{"compound": "La4HfZrRu2As4O4", "space_group": "I-42m", "method": "r2SCAN meta-GGA", "cell volume per atom [Å³/atom]": 19.4}
{"compound": "La2Cu3Si", "space_group": "P63/mmc", "method": "PET-MAD-S 1.6 (machine-learned potential)", "cell volume per atom [Å³/atom]": 18.1}
{"compound": "orthorhombic HfCoSi", "space_group": "Pnma, no. 62", "method": "r2SCAN meta-GGA", "cell volume per atom [Å³/atom]": 14.2}
{"compound": "monoclinic HfNbCoSi2", "space_group": "C2/m, no. 12", "method": "HSE06 hybrid DFT", "cell volume per atom [Å³/atom]": 14.6}
{"compound": "monoclinic Cd3SSe2", "space_group": "Cc, no. 9", "method": "Stillinger-Weber (force field)", "cell volume per atom [Å³/atom]": 26.7}
{"compound": "monoclinic In2Ga3AlP4Sb2", "space_group": "Cm, no. 8", "method": "DFT (PBEsol)", "cell volume per atom [Å³/atom]": 24.6}
{"compound": "tetragonal Mg2Pd3Zn", "space_group": "P4/mmm, no. 123", "method": "DFT (PBEsol)", "cell volume per atom [Å³/atom]": 14.9}
{"compound": "URh2Ge2", "space_group": "P4/nmm", "method": "CHGNet 0.3.0 (machine-learned potential)", "remark": "not the ground state", "cell volume per atom [Å³/atom]": 17.8}
{"compound": "rhombohedral AlPSe3", "space_group": "R3, no. 146", "method": "r2SCAN+D3(BJ)", "cell volume per atom [Å³/atom]": 22.6}
{"compound": "VTaO4", "space_group": "P21/c", "method": "r2SCAN meta-GGA", "cell volume per atom [Å³/atom]": 11.1}
{"compound": "orthorhombic CuInGaTe4", "space_group": "P222, no. 16", "method": "MACE-MPA-0 (machine-learned potential)", "cell volume per atom [Å³/atom]": 32.1}
{"compound": "tetragonal Zn2InAl2", "space_group": "I4/mmm, no. 139", "method": "DFT (PBEsol)", "cell volume per atom [Å³/atom]": 18.1}
{"compound": "tetragonal ordered CdS0.8Se0.2", "space_group": "I-4, no. 82", "method": "DFT (PBEsol)", "cell volume per atom [Å³/atom]": 25.3}
{"compound": "monoclinic Mn5Fe2", "space_group": "C2/c, no. 15", "method": "PET-OMat-S (machine-learned potential)", "cell volume per atom [Å³/atom]": 10.6}
{"compound": "MgCd2Te3", "space_group": "Cc", "method": "DFT (PBEsol)", "cell volume per atom [Å³/atom]": 33.9}
{"compound": "FrHO", "space_group": "Cmc21", "method": "HSE06 hybrid DFT", "cell volume per atom [Å³/atom]": 21.0}
{"compound": "Au3Cu2Ge", "space_group": "P4/mmm", "method": "DFT (PBEsol)", "cell volume per atom [Å³/atom]": 15.3}
{"compound": "triclinic Li3Hg2In3SeS7", "space_group": "P1, no. 1", "method": "HSE06 hybrid DFT", "cell volume per atom [Å³/atom]": 24.0}
{"compound": "tetragonal WMo2Cr", "space_group": "P4mm, no. 99", "method": "DFT (PBEsol)", "cell volume per atom [Å³/atom]": 14.4}
{"compound": "orthorhombic Sc2Mn3Cd4", "space_group": "Fmmm, no. 69", "method": "r2SCAN meta-GGA", "cell volume per atom [Å³/atom]": 19.5}
{"compound": "orthorhombic PbSn3Te2Se2", "space_group": "Cmmm, no. 65", "method": "r2SCAN meta-GGA", "cell volume per atom [Å³/atom]": 30.6}
{"compound": "rhombohedral Rh4NiSi2", "space_group": "R-3m, no. 166", "method": "PET-OMat-S (machine-learned potential)", "cell volume per atom [Å³/atom]": 13.6}
{"compound": "trigonal SrCa2Te3", "space_group": "P-3m1, no. 164", "method": "r2SCAN meta-GGA", "cell volume per atom [Å³/atom]": 34.2}
{"compound": "tetragonal V2RhPd2", "space_group": "I4/mmm, no. 139", "method": "r2SCAN meta-GGA", "cell volume per atom [Å³/atom]": 13.9}
{"compound": "hexagonal Ca2VIr3", "space_group": "P63/mmc, no. 194", "method": "DFT (PBEsol)", "cell volume per atom [Å³/atom]": 17.2}
{"compound": "orthorhombic TiNb2Ni3Cu3Al3", "space_group": "Imm2, no. 44", "method": "HSE06 hybrid DFT", "cell volume per atom [Å³/atom]": 13.3}
{"compound": "trigonal Co2NiSi3", "space_group": "P-3m1, no. 164", "method": "r2SCAN meta-GGA", "cell volume per atom [Å³/atom]": 10.5}
{"compound": "orthorhombic Rh2Sn", "space_group": "Pnma, no. 62", "method": "r2SCAN meta-GGA", "cell volume per atom [Å³/atom]": 15.7, "lab value": "volume 15.94 Å³/atom (diffraction)"}
{"compound": "orthorhombic CaAl2Se2Te2", "space_group": "Cccm, no. 66", "method": "DFT (PBEsol)", "cell volume per atom [Å³/atom]": 27.8}
{"compound": "monoclinic InAl2Ga2BP6", "space_group": "Cm, no. 8", "method": "DFT (PBEsol)", "cell volume per atom [Å³/atom]": 19.5}
{"compound": "tetragonal rutile vanadium dioxide", "method": "SevenNet-l3i5 (machine-learned potential)", "remark": "doubtful: it relaxed to a cell whose proportions differ from the given one's by over 8%", "cell volume per atom [Å³/atom]": 10.3, "lab value": "volume 9.77 Å³/atom (diffraction)"}
{"compound": "tetragonal MnPdP", "space_group": "P4/nmm, no. 129", "method": "PET-OMat-S (machine-learned potential)", "cell volume per atom [Å³/atom]": 13.2}